With r²SCAN, we obtain for trigonal Pb$_{6}$STe$_{5}$ (space group P$\bar{3}$m1) (remark: without LO-TO splitting) a highest optical phonon frequency at Γ of 185 cm^-1.

Calculations on tetragonal Ag$_{2}$Zn (space group I4/mmm) (under biaxial strain of +1.2% in the (100) plane) with optB88-vdW (remark: doubtful: the differences between the cells may be largely numerical noise or rounding; without LO-TO splitting) yield a highest optical phonon frequency at Γ of 165 cm^-1.

Calculations on 2H-SnS2 (space group P-3m1) (+1.6% biaxial strain in the (10-10) plane) with LDA (remark: without LO-TO splitting) yield a highest optical phonon frequency at Γ of 336 cm^-1. Experimentally, unstrained SnS2 (P-3m1) has a highest zone-centre phonon of 339 cm⁻¹ (single crystal, room-temperature far-infrared reflectivity).

With r²SCAN, we obtain for tetragonal MgB$_{2}$GeN$_{4}$ (space group I$\bar{4}$2m) (at p = 8 GPa) (remark: without LO-TO splitting) a highest optical phonon frequency at Γ of 965 cm^-1.